A (101) slab of Ni2 S2 Tl1 (space group I4/mmm, no. 139) (10.7 Å film) was studied in DFT (LDA), where its work function Φ equals 4.84 eV.

Within DFT (PBE), an isolated sheet of In1 Sb1 Te3 (remark: doubtful) is found to have a work function Φ of 4.92 eV.

The (0001) surface of alpha-Zr (space group P63/mmc) (7.7 Å film) was studied in DFT (PBE), where its work function Φ equals 4.20 eV. Experimentally, Zr (P63/mmc) has a work function of 4 eV.

An isolated sheet of 1T-TiTe2 (2 layers) was studied in PBE+D3(BJ), where its work function Φ equals 4.82 eV. When TiTe2 (1T-CdI2 type, P-3m1) is measured, the work function is 5.5 eV ((001) face, very-low-energy electron diffraction).

A (11-20) slab of In1 Ni4 Sb1 (space group P-6m2, no. 187) (8.4 Å film) was studied in DFT (PBE), where its work function Φ equals 4.52 eV.

Within DFT (PBEsol), the (11-20) surface of BaCu2Ga (space group R-3m) (8.7 Å film) is found to have a work function Φ of 3.11 eV.

Within DFT (PBEsol), a (100) slab of Ag3 Cd1 (space group Pnnm, no. 58) (5.0 Å film) is found to have a work function Φ of 4.38 eV.

A (001) slab of C1 Hf2 N2 Zr1 (space group I4/mmm, no. 139) (13.9 Å film) was studied in DFT (PBEsol), where its work function Φ equals 2.48 eV.

A (001) slab of Bi1 Pb1 (space group Fm-3m, no. 225) (12.8 Å film) was studied in RPBE, where its work function Φ equals 3.56 eV.

Within DFT (PBEsol), a (100) slab of Mo1 Si4 W1 (space group C2/m, no. 12) (15.6 Å film) is found to have a work function Φ of 4.52 eV.

A neutral vacancy on the W sublattice in a sheet of Te2 W1 (36-atom cell) was studied in DFT (PBEsol), where its work function Φ equals 4.29 eV.

Within optB86b-vdW, a (001) slab of Ru2 Si1 (space group Pnma, no. 62) (3.7 Å film) is found to have a work function Φ of 4.67 eV.